At the r²SCAN+D3(BJ) level, orthorhombic copper metagermanate [Pmma] (ε$_{biax}$ = +1% in the (001) plane) (remark: not the ground state) shows a net magnetic moment μ of 0.20 μB per atom.
At the r²SCAN level, calcite-type zinc(II) carbonate (3 GPa) shows a volume of 9.1 Å³/atom. Experimentally, ZnCO3 (R-3c) at ambient pressure has a volume of 9.39 Å³/atom (diffraction).
According to HSE, RbAcTe2 [P63/mmc] (on the lattice of CsAcTe2) has a theoretical band gap of 2.67 eV.
According to HISS, tetragonal LaRu$_2$Si$_2$B [P4/mmm] (in the LaRu$_2$Al$_2$B lattice) has a theoretical band gap of 0.00 eV.